Computed values

Formula & Space group & Case & Method & Remark & Result & measured \\
\hline
cubic In$_{4}$As$_{3}$N & P$\bar{4}$3m & - & rVV10 & - & volume 26.1 Å³ per atom & - \\
monoclinic TiMo$_{2}$NiSi$_{4}$ & Pm & -2% uniaxial strain along [100] & r2SCAN+rVV10 & - & density of states within about 0.2 eV of the Fermi level 0.445 states/eV per atom & - \\
orthorhombic WMo & Cmmm & - & GGA-PBE & - & volume 16.0 Å³ per atom & - \\
CdZn3S4 & P3m1 & +3% biaxial strain in the (0001) plane, other dimensions held & PBE0@PBE & - & theoretical band gap 3.21 eV & Cd0.25Zn0.75S (alloy, P63mc): band gap 3.2 eV (film, optical absorption) \\
Y12Co5Bi & Immm & - & GGA-PBE & - & theoretical gap between filled and empty bands at the mesh's k-points, which can be wider than the band gap (0 if under 0.1 eV) 0.00 eV & - \\
rhombohedral Cd$_{2}$SeTe & R3m & +2.4% biaxial strain in the (0001) plane, other dimensions held & GGA-PBE & - & theoretical smallest direct gap 0.171 eV & - \\
hexagonal SiGe & P6$_{3}$/mmc & - & AM05 & - & bulk modulus 85 GPa & - \\
tetragonal SrPbTi$_{2}$O$_{6}$ & I$\bar{4}$2m & +3% biaxial strain in the (001) plane & PET-OMAD-S (machine-learned potential) & - & volume 12.4 Å³ per atom & - \\
AlTaSe$_{2}$Te$_{2}$ & - & two-dimensional structure, -3% uniaxial strain along a shortest lattice vector & GGA-PBE & doubtful & work function 4.73 eV & - \\
Ge2SSe & P21/c & - & rVV10 & - & bulk modulus 29 GPa & - \\
ZrRuN2 & P-6m2 & - & GGA-PBEsol & - & theoretical band gap 0.00 eV & - \\
hexagonal Mo$_{3}$InTe$_{3}$ & P6$_{3}$/m & -3% biaxial strain in the (0001) plane & PET-OMAD-S (machine-learned potential) & - & energy relative to the unstrained cell 7.224 meV/atom; mean in-plane stress, positive in tension -1.720 GPa & - \\
4H-Ge & P63/mmc & +2% biaxial strain in the (0001) plane & PET-OMat-S (machine-learned potential) & - & energy relative to the unstrained cell 7.833 meV/atom; mean in-plane stress, positive in tension 2.520 GPa & - \\
fcc gold & - & - & GGA-PBE & - & volume 18.2 Å³ per atom & volume 16.88 Å³/atom (293 K, diffraction) \\
tetragonal Cd$_{5}$Se$_{4}$Te & I$\bar{4}$m2 & - & GGA-PBE & - & theoretical band gap 0.37 eV & CdSe0.8Te0.2 (alloy, P63mc): band gap 1.56 eV (film, optical absorption) \\
NaMnZr2F11 & C2/m & - & PBE+U & - & lattice constant a 9.328 Å; lattice constant b 6.913 Å; lattice constant c 7.909 Å; β of the conventional cell 115.9 ° & - \\
rhombohedral FeVO$_{3}$ & R3c & -3% biaxial strain in the (0001) plane & GGA-PBEsol & doubtful & volume 9.3 Å³ per atom & - \\
K2LiOs2O6 & R-3 & - & GGA-PBE & - & net moment 0.09 μB per atom & - \\
trigonal Ga$_{2}$TeSe & P3m1 & -0.8% biaxial strain in the (0001) plane & r2SCAN+D3(BJ) & - & energy relative to the unstrained cell 1.271 meV/atom; mean in-plane stress, positive in tension -0.890 GPa & - \\
orthorhombic BaCd$_{2}$S$_{3}$ & Cmmm & - & PET-MAD-S 1.6 (machine-learned potential) & - & volume 27.8 Å³ per atom & - \\
orthorhombic Mo$_{3}$SnS$_{8}$ & Imm2 & - & rev-vdW-DF2 & - & density of states within about 0.4 eV of the Fermi level 0.224 states/eV per atom & - \\
trigonal W$_{2}$Mo$_{2}$S$_{5}$Se$_{3}$ & P3m1 & - & r2SCAN+D3(BJ) & without LO-TO splitting & top optical phonon 450 cm⁻¹ & - \\
rhombohedral InGa$_{3}$P$_{4}$ & R3m & -1.5% biaxial strain in the (0001) plane & GGA-PBEsol & - & volume 20.9 Å³ per atom & - \\
trigonal Cs$_{2}$LiFeF$_{6}$ & P$\bar{3}$m1 & - & GGA-PBE & without LO-TO splitting & top optical phonon 529 cm⁻¹ & - \\